{"compound": "orthorhombic Ga₂AsSeBr", "space_group": "Cmc2₁", "method": "r²SCAN, averaged at 300 K", "avg. mh* [m₀]": 0.86}
{"compound": "triclinic TlTaBr₅Cl₃", "space_group": "P1̄", "method": "r²SCAN+rVV10", "remark": "without LO-TO splitting", "top zone-centre optical mode [1/cm]": 362}
{"compound": "monoclinic GdHS₂", "space_group": "P2₁/m", "method": "LDA", "TD-DFT optical penetration depth δp at λ = 30.4 nm [nm]": 33.7, "TD-DFT optical penetration depth δp at λ = 58.4 nm [nm]": 20.2, "TDDFT reflectance at 30.4 nm [%]": 0.56, "TDDFT reflectance at 58.4 nm [%]": 4.5, "α⁻¹(30.4 nm)/α⁻¹(58.4 nm)": 1.7}
{"compound": "triclinic Sr₃CaSi₂S₈", "space_group": "P1", "method": "r²SCAN, of the electrons alone, at long wavelengths", "n": 2.096, "birefringence": 0.012}
{"compound": "cubic Cu₄TiSe₄", "space_group": "P4̄3m", "method": "r²SCAN", "formation enthalpy [eV atom⁻¹]": -0.58}
{"compound": "monoclinic ThWO₄(TeO₃)", "space_group": "P2₁/c", "method": "an optimally tuned hybrid (PBE-based)", "tuned short-range Hartree–Fock exchange fraction [%]": 23.7, "mean-square spread of the Wannier orbital chosen for optimal tuning [Å²]": 1.28}
{"compound": "La2ReC2", "space_group": "Pnma", "method": "GGA-PBEsol", "formation enthalpy [eV atom⁻¹]": -0.24}
{"compound": "tetragonal ZnB₂S₄", "space_group": "I4̄", "method": "r²SCAN", "ρ [g/cm^3]": 3.25, "energy relative to competing phases [meV atom⁻¹]": 34, "E_coh per atom [eV atom⁻¹]": 4.27}
{"compound": "orthorhombic RbCl₅", "space_group": "Fmm2", "method": "G₀W₀@r²SCAN (with r²SCAN's spin-orbit coupling added)", "calculated lowest direct energy gap at the G0W0 level including spin–orbit interaction [eV]": 3.69, "smallest vertical gap minus band gap by single-shot GW including spin-orbit effects [eV]": 0.04}
{"compound": "tetragonal SrZnSbF", "space_group": "P4/nmm", "method": "r²SCAN+rVV10", "net spin moment [μB per atom]": 0.00}
{"compound": "monoclinic K₃MoO₃(PO₄)", "space_group": "C2/m", "method": "r²SCAN", "formation enthalpy [eV atom⁻¹]": -2.38}
{"compound": "CsAuI2", "space_group": "Pnma", "method": "r²SCAN+rVV10", "ρ [g/cm^3]": 5.61, "energy relative to competing phases [meV atom⁻¹]": 74, "E_coh per atom [eV atom⁻¹]": 2.76}
{"compound": "monoclinic YAl₂AsSe₆", "space_group": "Pm", "method": "r²SCAN+rVV10", "mean atomic volume [Å^3/atom]": 26.3}
{"compound": "tetragonal Zn₂GeO₄ (zinc germanate)", "space_group": "P4₁22", "method": "r²SCAN", "formation enthalpy [eV atom⁻¹]": -1.75}
{"compound": "rhombohedral KBH₄ (potassium borohydride)", "space_group": "R3m", "method": "r²SCAN", "ε_inf": 2.07, "frequency of the softest optical mode at the Brillouin-zone center [1/cm]": 47, "maximum phonon frequency ω_max at Γ (with NAC) [1/cm]": 2415}
{"compound": "rhombohedral LiMoAsO₆", "space_group": "R3", "method": "r²SCAN", "ρ [g/cm^3]": 4.99, "energy relative to competing phases [meV atom⁻¹]": 126, "E_coh per atom [eV atom⁻¹]": 4.74, "lab value": "LiMoAsO6 (Pna21): density = 4.43 g/cm³ (X-ray density)"}
{"compound": "monoclinic MoO₃·H₂O", "space_group": "Cc", "method": "r²SCAN+rVV10", "ρ [g/cm^3]": 3.58, "energy relative to competing phases [meV atom⁻¹]": 23, "E_coh per atom [eV atom⁻¹]": 4.79, "lab value": "H2MoO4 (phase not stated): density = 3.112 g/cm³"}
{"compound": "rhombohedral Ni₃S₂ (nickel subsulfide)", "space_group": "R32", "method": "r²SCAN", "mean atomic volume [Å^3/atom]": 13.1, "lab value": "volume = 13.60 Å³/atom (diffraction)"}
{"compound": "monoclinic BiBr₃ (bismuth bromide)", "space_group": "C2/m", "method": "HSE", "calculated Eg (direct) [eV]": 3.49}
{"compound": "MnCoGe", "space_group": "Pnma", "method": "r²SCAN", "transport spin polarization [%]": 98, "smallest principal plasma frequency [eV]": 2.63, "largest plasma energy ħω_p along any direction [eV]": 2.93, "ρ0λ [10⁻¹⁶ Ω m²]": 34.7, "product of bulk resistivity and mean free path along the most favourable axis [10⁻¹⁶ Ω m²]": 31.4, "resistivity scaling figure of merit ρ0 × λ (worst axis) [10⁻¹⁶ Ω m²]": 43.4}
{"compound": "hexagonal Zr₅Pb₃P", "space_group": "P6₃/mcm", "method": "PBEsol, Reuss's bound at 300 K", "PBEsol Reuss bulk modulus KR at 300 K [GPa]": 106.4}
{"compound": "trigonal Sr₂GaHf₂N₅", "space_group": "P3m1", "method": "r²SCAN", "formation enthalpy [eV atom⁻¹]": -1.36}
{"compound": "trigonal LiLaS₂", "space_group": "P3m1", "method": "r²SCAN+rVV10", "formation enthalpy [eV atom⁻¹]": -2.07}
{"compound": "tetragonal SrZnBi₂", "space_group": "I4/mmm", "method": "r²SCAN+rVV10", "mean atomic volume [Å^3/atom]": 29.3}
{"compound": "rhombohedral Sr₃Pd₂Bi₂S", "space_group": "R3̄m", "method": "r²SCAN", "formation enthalpy [eV atom⁻¹]": -1.18}
{"compound": "monoclinic Cs₃Ge₃BrCl₈", "space_group": "Cm", "method": "HSE", "calculated Eg (direct) [eV]": 2.25}
{"compound": "Mg3BN3", "space_group": "P63/mmc", "method": "HSE", "mean atomic volume [Å^3/atom]": 12.4, "lab value": "volume = 12.46 Å³/atom (diffraction)"}
{"compound": "cubic LuRh₃", "space_group": "Pm3̄m", "method": "r²SCAN", "net spin moment [μB per atom]": 0.00}
{"compound": "trigonal KBaHg₂Sn₂", "space_group": "P3̄m1", "method": "r²SCAN", "mean atomic volume [Å^3/atom]": 34.3}
{"compound": "Ag2HgAl2Se5", "space_group": "C2", "method": "r²SCAN", "energy relative to competing phases [meV atom⁻¹]": 19}
{"compound": "hexagonal ThRhAl", "space_group": "P6̄2m", "method": "r²SCAN", "net spin moment [μB per atom]": 0.00}
{"compound": "K2Na(BF4)3", "space_group": "P213", "method": "r²SCAN", "ε_inf": 1.68}